First-principles data

crystal & symmetry & case & experiment & theory & computed bandgap energy [eV] \\
\hline
La3HfSc2Ga6 & Cmmm & - & - & HISS & 0.00 \\
RuRhP & F4̄3m & - & - & PBEsol+DMFT & 0.00 \\
LaScPt₂Zn & I4̄m2 & +3% (001) biaxial strain & - & HSE06 & 0.00 \\
Ba2N2F & C2/c & +2% biaxial strain in the (001) plane & - & PBEsol & 0.00 \\
Sc₂SnP & Cmcm & - & - & r2SCAN & 0.00 \\
YZr₂N₃ & P3̄m1 & - & - & vdW-DF2 & 0.00 \\
Zr₆Ta₃Ir₂Rh & Cmmm & (100)-plane biaxial strain: +2.25%, cell clamped out of plane & - & r2SCAN & 0.00 \\
ScRuSi & P6̄2m & - & ScRuSi (Pnma): band gap 0 eV (a metal, no gap) & r2SCAN & 0.00 \\
Rb₂SrSn₂Se₄ & C2/m & - & - & mBJ & 1.22 \\
ScNbO₄ (scandium orthoniobate) & C2/m & - & ScNbO4 (monoclinic wolframite-type, P2/c): band gap 4.8 eV (powder, UV-vis diffuse reflectance) & LC-ωPBE & 10.51 \\
CrB-type tantalum monoboride & - & applied [100]–[010] shear of +1.5% & unstrained TaB (Cmcm): band gap 0 eV (a metal, no gap) & HSE06 & 0.00 \\
TiMnRhSn & F4̄3m & - & - & HSEsol & 0.77 \\
ordered SnS₀.₅Se₁.₅ & Pm & - & - & LDA & 0.58 \\
ordered VMo₀.₂₅W₀.₇₅ & Fmmm & - & - & HSE06 & 0.00 \\
ordered RuSi₀.₅Ge₁.₅ & P3m1 & - & - & HSEsol+SOC & 0.00 \\
orthorhombic platinum monogermanide & - & +1.5% (100) biaxial strain & unstrained PtGe (Pnma): band gap 0 eV (a metal, no gap) & r2SCAN & 0.00 \\
Ag₃Mg₂BiO₆ & C2/m & - & - & HISS+SOC & 2.33 \\
MgAl2O4 & Cmcm & - & - & r2SCANh & 7.10 \\
Cd₃Zn₂STe₄ & Cm & - & - & evGW0@r2SCAN & 1.86 \\
AsF₄ & P1 & under an applied pressure of 4.5 GPa & - & r2SCAN+D3(BJ) & 5.47 \\
HfNbCr₄ & F4̄3m & - & - & LDA & 0.00 \\
La₄PSbBi₂ & P2/m & - & - & HISS & 0.00 \\
Cd₄SSe₂Te & P3m1 & - & - & LDA & 0.00 \\
Na4AuBr2Cl & P2/m & - & - & HSE06 & 2.94 \\
SrBi₂S₆ & P3̄1m & uniaxial [11̄00] strain of +2%, laterally clamped & - & r2SCAN+SOC & 0.15 \\
SrGeN₂ & I4̄2d & - & - & HSE06 & 4.03 \\
YScIn₂N₄ & P4/mmm & - & - & RS-DDH & 0.65 \\
alpha-TiPt & - & - & - & HSE12s+SOC & 0.00 \\
NaB₂NbO₆ & R3̄ & - & - & DD-r2SCANH & 6.33 \\
FePSe & Pmn2₁ & - & - & HSE06 & 0.00 \\
RhAgTe₄ & P2/m & - & - & HSE06 & 0.00 \\
PdSi2 & Fm-3m & on the lattice of NiSi2 & - & HSE06 & 0.00 \\